{"compound": "Sb2Se2Te", "space_group": "R-3m", "method": "HSE06@PBE", "calculated band gap Eg [eV]": 0.44}
{"compound": "HfO6PbSnSr", "space_group": "Pmmm", "method": "r2SCAN+rVV10", "hole effective mass (harmonic mean over directions) [m_e]": 0.622}
{"compound": "AlIn2P3", "space_group": "P3m1", "method": "GGA-PBE", "CBM effective mass [m_e]": 0.09}
{"compound": "wurtzite AsGa", "method": "BLYP", "volume per atom [Å³/atom]": 25.4, "expt.": "AsGa (F-43m): volume 22.59 Å³/atom (diffraction)"}
{"compound": "GaIn3Se3Te", "space_group": "Cm", "system": "uniaxially strained by +2% along [001]", "method": "HSE06@PBE", "calculated Eg (direct) [eV]": 0.697}
{"compound": "AlBr6Cr", "system": "two-dimensional crystal", "method": "GGA-PBEsol", "nearest-neighbor distance averaged over all atoms [angstrom]": 2.486, "z_max − z_min of the atomic positions [angstrom]": 2.862, "cell length a [angstrom]": 6.321, "average nearest-neighbor distance at the 6-coordinate Al site [angstrom]": 2.495}
{"compound": "AsClCrCu", "space_group": "R3m", "method": "PET-OMat-S (machine-learned potential)", "remark": "without LO-TO splitting", "highest phonon wavenumber at q = 0 (without LO–TO splitting) [cm-1]": 289}
{"compound": "Hg6SSe5", "space_group": "P3m1", "method": "AM05", "calculated band gap Eg [eV]": 0.00}
{"compound": "La2LuO6Y", "space_group": "Pm", "system": "uniaxially strained by -2% along [001]", "method": "PBE0@PBE", "calculated band gap Eg [eV]": 6.61}
{"compound": "Hf2LaO8Ta", "space_group": "I-4", "method": "MACE-MPA-0 (machine-learned potential)", "formation energy [eV atom⁻¹]": -3.47}
{"compound": "In4MgO8Zn", "space_group": "F-43m", "method": "PW91", "volume per atom [Å³/atom]": 13.4}
{"compound": "NSZr2", "space_group": "R-3m", "method": "GGA-PBEsol", "electronic DOS in a window of about ±0.2 eV centered on the Fermi energy [states/eV per atom]": 0.388, "average vF [10⁵ m/s]": 5.675}
{"compound": "high-temperature clinoenstatite (MgO3Si)", "space_group": "C2/c", "method": "HSE06@PBE", "calculated band gap Eg [eV]": 6.30, "expt.": "MgO3Si (enstatite, Pbca): band gap 8.8 eV (300 K, normal-incidence specular reflectance)"}
{"compound": "InBiPBr", "system": "sheet, +2% biaxial strain in its plane", "method": "LDA", "lowest optical-branch frequency at the BZ center (negative for an imaginary mode) [cm-1]": 61.29}
{"compound": "ordered Al0.5In0.5N", "space_group": "Cm", "system": "+0.75% biaxial strain parallel to (001)", "method": "HSE", "calculated band gap Eg [eV]": 2.33, "expt.": "Al0.5In0.5N (alloy, wurtzite, P63mc): optical gap 2.56 eV (film, sputtered on sapphire, degenerate n-type 10^20-10^21 cm-3, Burstein-Moss shifted)"}
{"compound": "MoN2Zr", "space_group": "R-3m", "method": "GGA-PBE", "bulk modulus [GPa]": 282}
{"compound": "As2B5P3", "space_group": "R3m", "system": "+2% biaxial strain parallel to (0001)", "method": "GGA-PBEsol", "calculated Eg (direct) [eV]": 2.495}
{"compound": "C2SnW", "space_group": "P3m1", "method": "GGA-PBEsol", "remark": "doubtful: it includes the strain energy of another functional's geometry", "formation energy [eV atom⁻¹]": 0.84}
{"compound": "CoInNi", "space_group": "P3m1", "method": "GGA-PBEsol", "volume per atom [Å³/atom]": 13.3}
{"compound": "Fe3Ni2Pd", "space_group": "C2/m", "system": "+1% biaxial strain parallel to (001)", "method": "WC", "magnetic moment [μ_B/atom]": 1.63}
{"compound": "rock-salt ScSe", "space_group": "Fm-3m", "method": "r2SCAN+SOC", "volume per atom [Å³/atom]": 20.4, "expt.": "volume 20.09 Å³/atom (diffraction)"}
{"compound": "Ge2MgO5", "space_group": "Cmcm", "method": "SevenNet-0 (machine-learned potential)", "remark": "without LO-TO splitting", "highest phonon wavenumber at q = 0 (without LO–TO splitting) [cm-1]": 822}
{"compound": "C2Nb2TaW", "space_group": "P3m1", "system": "biaxially strained by -3% in the (0001) plane, cell otherwise fixed", "method": "GGA-PBE", "electronic DOS in a window of about ±0.4 eV centered on the Fermi energy [states/eV per atom]": 0.381, "E_strain [meV atom⁻¹]": 49.98, "⟨σ∥⟩ (tension positive) [GPa]": -20.68}
{"compound": "O3Tl4", "system": "two-dimensional crystal", "method": "HSE06@PBE", "electron affinity χ [eV]": 3.50}
{"compound": "hcp Ta", "space_group": "P63/mmc", "method": "r2SCAN+SOC", "remark": "doubtful: it includes the strain energy of another functional's geometry", "E − E_bcc [meV atom⁻¹]": 288.2}
{"compound": "CsF6KRu", "space_group": "F-43m", "method": "PW91", "magnetic moment [μ_B/atom]": 0.22}
{"compound": "Li2NbO6Ta", "space_group": "R3", "system": "[0001]–[1-100] shear strain: +3.6%", "method": "HSE06@PBE", "calculated Eg (direct) [eV]": 5.993}
{"compound": "Ge2SeSn4Te5", "space_group": "P3m1", "system": "-1.5% biaxial strain parallel to (0001)", "method": "GGA-PBEsol", "E_strain [meV atom⁻¹]": 3.167, "⟨σ∥⟩ (tension positive) [GPa]": -1.093}
{"compound": "SnSi5", "space_group": "P3m1", "method": "PBE+rVV10L", "lowest optical-branch frequency at the BZ center (negative for an imaginary mode) [cm-1]": 63.65}
{"compound": "Mg4N4Zr", "space_group": "P-43m", "method": "optB88-vdW", "calculated band gap Eg [eV]": 2.35}
{"compound": "IrMoO4", "space_group": "Cmmm", "method": "GGA-PBE", "remark": "not the ground state", "calculated density [g/cm3]": 8.717, "nearest-neighbor distance averaged over all atoms [angstrom]": 1.990, "cell length a [angstrom]": 6.478, "b [angstrom]": 6.545, "unit-cell parameter c [angstrom]": 3.165, "average nearest-neighbor distance at the 6-coordinate Ir site [angstrom]": 2.026}
{"compound": "Al2CoNi", "space_group": "R3m", "method": "r²SCAN", "remark": "doubtful", "electronic DOS in a window of about ±0.2 eV centered on the Fermi energy [states/eV per atom]": 0.667}